DFT results

When a sheet of Pb2SSe is calculated with r2SCAN, the lowest zone-centre optic mode frequency (negative when imaginary) is 32.80 1/cm.
When trigonal HfZr3Se8 in P-3m1 ((0001) in-plane biaxial strain of +1%) is calculated with PBE+D3(BJ), the lattice parameter a is 7.543 Å, the c is 6.022 Å, the D_calc is 6.066 g/cm^3, the mean nearest-neighbor separation is 2.682 Å, the min. Hf–1NN distance is 2.674 Å and the d_max from Hf to its first coordination shell is 2.674 Å.
When trigonal Ga3P2Sb in P3m1 ((0001) in-plane biaxial strain of -3%) is calculated with PBEsol+D3, the computed band gap is 0.00 eV. In experiments on Ga3P2Sb (alloy, F-43m), the band gap is 1.7 eV (film, spectroscopic ellipsometry).
When MnNiSb in F-43m (on the lattice of MnPtSb) is calculated with PBEsol (remark: without LO-TO splitting), the ω_max(Γ) is 171 1/cm.
When Ba2LaNbO6 in C2/m (-3.6% biaxial strain in the (001) plane) is calculated with PBEsol (remark: doubtful), the average electron effective mass is 0.80 m0.
When monoclinic HfVO4 in P21 ((010) in-plane biaxial strain of +1%) is calculated with PET-OMat-S (machine-learned potential), the strain energy Es is 1.859 meV/atom and the mean biaxial stress (tension positive) is 2.549 GPa.
When hexagonal Ag2O is calculated with r2SCAN, the lowest zone-centre optic mode frequency (negative when imaginary) is 127.4 1/cm.
We ran r2SCAN on rhombohedral PbSi4C5 in R3m and found that its directionally averaged hole effective mass (harmonic mean) is 0.595 m0.
We ran PET-OMat-S (machine-learned potential) on GdPd2P2 in I4/mmm (remark: without LO-TO splitting) and found that its ω_max(Γ) is 424 1/cm.
We ran PBE on fcc Ir in Fm-3m and found that its bulk elastic modulus is 354 GPa. In the lab, it shows a bulk modulus of 339 GPa (fcc, high-pressure powder XRD).
We ran r²SCAN+D3(BJ)-ATM on orthorhombic Te3O4 in Pmmm and found that its average volume per atom is 21.6 Å^3/atom.
When cubic Sr2MnCoO6 in Fm-3m (under uniaxial strain of -1.6% in the [110] direction) is calculated with PBE, the average volume per atom is 11.3 Å^3/atom.
We ran PBE on chalcopyrite LiInSe2 and found that its formation energy from the elements is -0.88 eV per atom.
We ran PBE+D3(BJ) on hexagonal WVS4 in P-6m2 (under uniaxial strain of -0.5% in the [1-100] direction) and found that its average volume per atom is 16.9 Å^3/atom.
We ran PBE on orthorhombic Ba2Ge in Pnma (+2% strain along the [100] axis, no transverse cell relaxation) and found that its strain energy Es is 1.532 meV/atom and its uniaxial stress σ (positive in tension) is 0.629 GPa.
When monoclinic InAlN2 in Pm is calculated with PET-OMat-S (machine-learned potential), the formation energy from the elements is -0.34 eV per atom.